Simulation summary

Ag in Fm-3m by SevenNet-0 (machine-learned potential) → polycrystalline longitudinal sound velocity 3.364 km/s, aggregate shear-wave velocity VS 1.261 km/s, θD^el 162.3 K; vs experimental value: longitudinal speed of sound = 3.704 km/s (isotropic, derived from tabulated elastic moduli), transverse speed of sound = 1.59 km/s (from measured elastic properties), Debye temperature = 225 K (fcc, bulk value)
niobium(IV) oxide in Fm-3m by MACE-MPA-0 (machine-learned potential) → ΔE relative to C2/m 161.3 meV per atom
potassium chlorostannate in P2_1/c by DFT (LDA) → electron effective mass m* 0.70 m0
CdZnSe2 in P-4m2, +3% biaxial strain in the (001) plane by DFT (PBEsol) → V/N 26 Å^3/atom
LaAgW2O8 in C2/m, -2% biaxial strain in the (001) plane by PW91 → calculated smallest direct gap 2.952 eV
MnFe2Co in Cmmm by DFT (PBEsol) → V/N 11 Å^3/atom
GeSi2N4 in Imma by GLLB-SC → calculated smallest direct gap 3.549 eV
Zr2SnPtSe8, sheet, +1.6% uniaxial strain along a shortest lattice vector by DFT (PBE) → EA 5.1 eV
ilmenite-type magnesium metagermanate by DFT (LDA) → lowest zone-centre optic mode frequency (negative when imaginary) 205.7 cm^-1, average high-frequency dielectric constant 3.556, long-wavelength refractive index n∞ averaged over polarisation directions 1.886, optical anisotropy Δn (ne − no) -0.088; vs experimental value: MgGeO3 (phase not stated): refractive index = 1.755 (at 589 nm, middle principal value)
manganese zinc oxide (Mn5ZnO8) in F-43m by DFT (PBEsol) (remark: doubtful) → density of electronic states g(E) within roughly 0.4 eV on either side of the Fermi level 0.610 states/eV per atom, electron spin polarization in an energy window around EF -59.68 %, maximum site-projected spin moment 4.023 μ_B
intermetallic TiCo2 in P6_3/mmc by DFT (PBEsol) → density ρ 7.759 g/cm3, mean nearest-neighbour (NN) spacing 2.434 Å, lattice parameter a 4.653 Å, c-axis lattice parameter 7.566 Å, avg. NN distance at the Ti site (16 neighbors) 2.753 Å
lanthanum iron aluminum oxide (La2FeAlO6) in P4/mmm by PBE+U → density of electronic states g(E) within roughly 0.2 eV on either side of the Fermi level 0.031 states/eV per atom, electron spin polarization in an energy window around EF -4.78 %, maximum site-projected spin moment 4.174 μ_B
Ge5STe4 in Cm by DFT (r2SCAN) → electron effective mass m* 0.24 m0
inverse perovskite Ba3PbO by DFT (PBEsol) → V/N 32 Å^3/atom; vs experimental value: volume = 32.54 Å³/atom (diffraction)
sodium manganese telluride (Na6MnTe4) in P6_3mc, ferromagnetically ordered by SCAN → calculated VBM–CBM gap 1.8 eV
TiTaGe2Si2 in F222 by DFT (LDA) → distance from Ta to its farthest first-shell neighbor 2.813 Å
fluorite TiO2 in Fm-3m by MS2 → electron effective mass m* 0.85 m0; vs experimental value: TiO2 (anatase, I41/amd): electron mass = 1 m_e (approximate)
tantalum niobium selenide (TaNb3Se8) in P3m1 by PBE+D3(BJ) → V/N 21 Å^3/atom
ScInN2 in C2 by DFT (PBE) → V/N 12 Å^3/atom
Zr3SiO8 in P-43m, ε_[110] = +1.2%, uniaxial by PET-OMat-S+D3(BJ) (machine-learned potential) → V/N 11 Å^3/atom
MnPS3 in C2/m by hybrid DFT (HSE06) → magnetic moment 0.0 μB per atom
yttrium scandium indium nitride (YSc2In2N5) in Cm by DFT (PBEsol) → V/N 12 Å^3/atom
GePtS2Se2 in P2/m by DFT (LDA) (remark: doubtful: the gap is so narrow that the bands may be inverted) → hole effective mass (harmonic mean over directions) 0.155 m0
intermetallic NiAl4 in C2/m, under 15 GPa by PET-OMat-S (machine-learned potential) → V/N 13 Å^3/atom